Calculated properties

1. Al3V3N8 (P-6): MACE-MPA-0 (machine-learned potential) bulk modulus 135 GPa
2. InGaS2 (No. 187), lattice parameters set to InGaSe2 values: HSE06@PBE theoretical VBM–CBM gap 1.2 eV
3. Ta2NbTiN4 (No. 156): DFT-PBEsol unit cell dimension a 2.941 Å, unit cell dimension c 21.71 Å, calculated density 11.40 g/cm3, nearest-neighbor distance averaged over all atoms 2.165 Å, shortest Ti nearest-neighbour distance 2.133 Å, longest Ti–neighbour distance in the first coordination sphere 2.153 Å
4. ZnSe, -1% (001) biaxial strain: DFT-PBE (remark: without LO-TO splitting) highest-frequency Γ mode without LO–TO splitting 199 cm^-1 [observed: unstrained ZnSe (zinc blende, F-43m): highest zone-centre phonon = 205 cm⁻¹ (powder, 300 K, Raman scattering)]